Computed values

CdSe in R3̄m, at the lattice parameters of CdTe | rev-vdW-DF2 | K0 6 GPa; vs experiment: unstrained CdSe (wurtzite, P63mc): bulk modulus = 53 GPa
LiTaPtZn in F4̄3m | PET-OMat-S (machine-learned potential) | K0 159 GPa
AuPd₄ in I4/mmm | DFT-PBEsol | K0 198 GPa
Cd2HgS3 in P3m1 | DFT (r2SCAN) | K0 60 GPa
Pd₂NiSn in P4/mmm | PET-OMat-S (machine-learned potential) | K0 150 GPa
MnIn₂ in P4/mmm | DFT-PBEsol | K0 79 GPa
Sn₂GeSi₅ in P1 | DFT-PBEsol | K0 72 GPa
Ni₇Ge₃Si in P6̄m2 | SevenNet-l3i5 (machine-learned potential) | K0 182 GPa
Cd₃SbCl₃ in Pm | DFT-PBEsol | K0 12 GPa
Ti2Pt3 in Cmcm | MEAM (force field) | K0 224 GPa
Pb₅Cd₂Se₂Te₅ in R3m | MACE-MPA-0 (machine-learned potential) | K0 42 GPa
VO₂ in C2/m, at the lattice parameters of MnO₂ | MACE-MPA-0 (machine-learned potential) | K0 173 GPa; vs experiment: unstrained VO2 (monoclinic M1, P21/c): bulk modulus = 194 GPa (single crystal, 300 K, single-crystal XRD equation of state)
MgMnCoPt in F4̄3m | hybrid DFT (HSE06) | K0 96 GPa
Ba2HfS4 in Pbam | DFT (r2SCAN) | K0 51 GPa
Mg₂Zn₃O₅ in Imm2 | rigid-ion Morse (force field) | K0 139 GPa
TiCu3 in Pm-3m, on the lattice of TiPd3 | EAM (force field) | K0 77 GPa
Pd₃Co₂ in Cmmm | DFT-PBEsol | K0 207 GPa
LiVRhTl in F4̄3m, at the lattice parameters of LiTaRhTl | PET-OMat-S+D3(BJ) (machine-learned potential) | K0 90 GPa
MoPt₃ in R3̄m | HISS | K0 290 GPa
W₂Ir₃Ru₃ in P3̄m1, at the lattice parameters of Nb₂Ir₃Ru₃ | DFT-PBEsol | K0 321 GPa
Hf₂S₃Te in P3m1, at the lattice parameters of Pt₂S₃Te | rVV10 | K0 106 GPa
W5MoN6 in P3m1 | MACE-MPA-0 (machine-learned potential) | K0 190 GPa
HfTiPt₁₀ in C2/m | SevenNet-l3i5 (machine-learned potential) | K0 229 GPa
NaScAg2Cl6 in R3, at 6 GPa | DFT-PBEsol | K0 62 GPa
KIrSe₂ in P3̄m1, at the lattice parameters of KIrS₂ | hybrid DFT (HSE06) | K0 115 GPa
KIn₃I₄ in Cmmm | DFT (r2SCAN) | K0 15 GPa
chalcopyrite ZnGeAs₂, P = 0.5 GPa | DFT (r2SCAN) | K0 73 GPa
LaAu₂Zn₂ in I4/mmm | DFT (r2SCAN) | K0 93 GPa
L12 VRh₃ | hybrid DFT (HSE06) | K0 295 GPa
wurtzite InN in P6₃mc | DFT-PBEsol | K0 135 GPa; vs experiment: bulk modulus = 125.5 GPa (wurtzite, fitted with unusually high pressure derivative 12.7, angle-dispersive X-ray diffraction)
TiPt₂Al in P4/mmm | HSE12 | K0 216 GPa
SrGaAlS4 in P4/nbm | DFT-PBEsol | K0 39 GPa